Computed values

orthorhombic Ti<sub>2</sub>CoNiSi<sub>2</sub> in Amm2 (biaxial ε<sub>∥</sub> = +1.5%, (010) plane) was studied in MACE-MPA-0 (machine-learned potential), where its atomic volume equals 13.2 Å³ per atom. Within DFT-LDA, an isolated sheet of GeS (uniaxial strain ε<sub>yy</sub> = +1.2%, y in-plane and ⊥ shortest lattice vector) is found to have a lowest ω<sub>opt</sub>(Γ) (< 0 if imaginary) of 77.43 cm^-1. Within PET-OMAD-S (machine-learned potential), monoclinic TiSn<sub>3</sub>S<sub>4</sub>Se<sub>4</sub> in Cm (-3% uniaxial deformation along [100]) is found to have an atomic volume of 23.4 Å³ per atom. geikielite (MgTiO<sub>3</sub>) in R-3 was studied in r2SCAN meta-GGA (remark: without LO-TO splitting), where its highest optical phonon frequency at Γ equals 717 cm^-1. Experiment gives it a highest zone-centre phonon of 714 cm⁻¹ (powder, 293 K, Raman spectroscopy). Within DFT (PBE), monoclinic Ba<sub>2</sub>YCu<sub>5</sub>S<sub>6</sub> in C2/m is found to have a ΔH<sub>f</sub> of -1.10 eV atom⁻¹. cubic Pt in Fm-3m was studied in DFT (PBE), where its unit cell dimension a equals 3.970 Å, its density ρ equals 20.71 g/cm^3 and its ⟨d<sub>NN</sub>⟩ equals 2.807 Å. Experimentally, it has a = 3.92 Å (cubic) and a density of 21450 kg/m³ (cubic, 293 K). Within DFT-LDA, orthorhombic CoB in Pnma (remark: doubtful) is found to have a D(E) averaged from about 0.2 eV below to about 0.2 eV above E<sub>F</sub> of 0.167 states/eV per atom. CdZn2S2Se in I-4m2 (-1% uniaxial strain along [100]) was studied in DFT (PBEsol) (remark: without LO-TO splitting), where its highest optical phonon frequency at Γ equals 309 cm^-1. trigonal TaNbSSe<sub>3</sub> in P3m1 (+3% (0001) biaxial strain, out-of-plane dimension fixed) was studied in PBE+D3(BJ) (remark: doubtful), where its D(E) averaged from about 0.4 eV below to about 0.4 eV above E<sub>F</sub> equals 0.703 states/eV per atom. monoclinic NiAuIn<sub>2</sub> in P2/m was studied in MACE-MPA-0 (machine-learned potential), where its atomic volume equals 20.4 Å³ per atom. trigonal PbZnSSe in P3m1 was studied in AM05, where its electron effective mass m* equals 0.60 m_0. tetragonal Pb<sub>3</sub>ZrTi<sub>2</sub>O<sub>9</sub> in P4mm (+0.8% uniaxial deformation along [001]) was studied in DFT (PBE), where its atomic volume equals 14.5 Å³ per atom. tetragonal ScCu<sub>4</sub>Al<sub>8</sub> in I4/mmm was studied in DFT (PBE), where its calculated energy gap equals 0.00 eV. monoclinic MoSeS in C2/m (biaxial ε<sub>∥</sub> = +1%, (100) plane) was studied in r2SCAN+D3(BJ), where its orientationally averaged effective hole mass (harmonic average) equals 0.779 m_0, its E<sub>strain</sub> equals 2.808 meV/atom and its ⟨σ<sub>∥</sub>⟩ (tension positive) equals 2.462 GPa. orthorhombic MnFeCoNi<sub>5</sub> in Pmm2 (biaxial ε<sub>∥</sub> = +3.6%, (001) plane) was studied in PET-OMat-S (machine-learned potential), where its E<sub>strain</sub> equals 15.51 meV/atom and its ⟨σ<sub>∥</sub>⟩ (tension positive) equals 5.864 GPa. orthorhombic Co<sub>3</sub>NiTi<sub>2</sub> in Amm2 was studied in TPSS (remark: doubtful: it includes the strain energy of another functional's geometry), where its ΔH<sub>f</sub> equals -0.27 eV atom⁻¹. trigonal RbAu<sub>3</sub>Se<sub>2</sub> in P-3m1 was studied in LDA+SOC, where its calculated energy gap equals 0.82 eV. Within PET-OMAD-S (machine-learned potential), ZrTi2N3 in Immm (+1% biaxial strain in the (001) plane, other dimensions held) is found to have an E<sub>strain</sub> of 3.888 meV/atom and a ⟨σ<sub>∥</sub>⟩ (tension positive) of 5.938 GPa. Within DFT (PBEsol), trigonal InGa<sub>5</sub>N<sub>6</sub> in P31m is found to have an atomic volume of 12.0 Å³ per atom. Within MS2, cubic YN in Fm-3m (same cell size and shape as LuN) is found to have a calculated smallest direct gap of 0.491 eV. In the lab, unstrained YN (Fm-3m) shows a smallest direct gap of 1.45 eV (powder, optical absorption edge). Within DFT (PBEsol), Li2BaMgP2O8 in P-3m1 (remark: without LO-TO splitting) is found to have a highest optical phonon frequency at Γ of 1064 cm^-1. monoclinic Se in P2<sub>1</sub>/c was studied in MACE-MPA-0+D3(BJ) (machine-learned potential), where its atomic volume equals 31.3 Å³ per atom. When Se (P21/c) is measured, the volume is 29.81 Å³/atom (299 K, diffraction). Within DFT-LDA, tetragonal YBaCuFeO<sub>5</sub> in P4mm (biaxial ε<sub>∥</sub> = -1.5%, (001) plane) (remark: doubtful) is found to have a spin polarisation in the vicinity of the Fermi level of -22.31 %. Within rSCAN, hexagonal InGaSSe in P-6m2 (remark: doubtful: it includes the strain energy of another functional's geometry) is found to have a ΔH<sub>f</sub> of -0.67 eV atom⁻¹. CuZr in Cm (+0.75% biaxial strain in the (001) plane) was studied in DFT (PBE), where its maximum distance from Zr to its first-shell neighbors equals 3.339 Å and its relative change in the (001) interplanar spacing equals -0.932 %. Within DFT (PBEsol), an isolated sheet of VTe<sub>2</sub> (same cell size and shape as MoTe<sub>2</sub>) is found to have a work function of 5.03 eV. Within PET-OMat-S (machine-learned potential), tetragonal BiFeO<sub>2</sub>S in P4mm (+4.5% uniaxial deformation along [110]) is found to have an E<sub>strain</sub> of 16.84 meV/atom and a uniaxial tensile stress (negative in compression) of 6.607 GPa. Within PET-OMat-S (machine-learned potential), hexagonal TaNbN<sub>2</sub> in P-6 (biaxial ε<sub>∥</sub> = -2.4%, (0001) plane) is found to have an E<sub>strain</sub> of 27.27 meV/atom and a ⟨σ<sub>∥</sub>⟩ (tension positive) of -15.95 GPa. β-NaS in P63/mmc (+1% biaxial strain in the (0001) plane) was studied in DFT (PBEsol) (remark: doubtful), where its ⟨ε<sub>∞</sub>⟩ equals 4.294 and its long-wavelength refractive index n<sub>∞</sub> averaged over polarisation directions equals 2.072. Sc5PtSb3 in P63/mcm was studied in MACE-MPA-0 (machine-learned potential), where its elastic stiffness constant C<sub>44</sub> equals 39.12 GPa, its Poisson's ratio (Voigt–Reuss–Hill average) equals 0.269, its longitudinal acoustic velocity (polycrystalline average) equals 4.353 km s⁻¹, its shear sound speed (polycrystalline) equals 2.449 km s⁻¹ and its Debye temperature from elastic wave velocities equals 290.6 K. monoclinic Sn<sub>5</sub>Ge<sub>3</sub> in Cm (ordered, space group Cm, 75% unlike pairs) was studied in MACE-MPA-0 (machine-learned potential), where its ΔH<sub>f</sub> equals 0.03 eV atom⁻¹. Within GFN1-xTB (tight binding), trigonal WSi<sub>3</sub>C<sub>4</sub> in P3m1 is found to have a D(E) averaged from about 0.2 eV below to about 0.2 eV above E<sub>F</sub> of 0.242 states/eV per atom.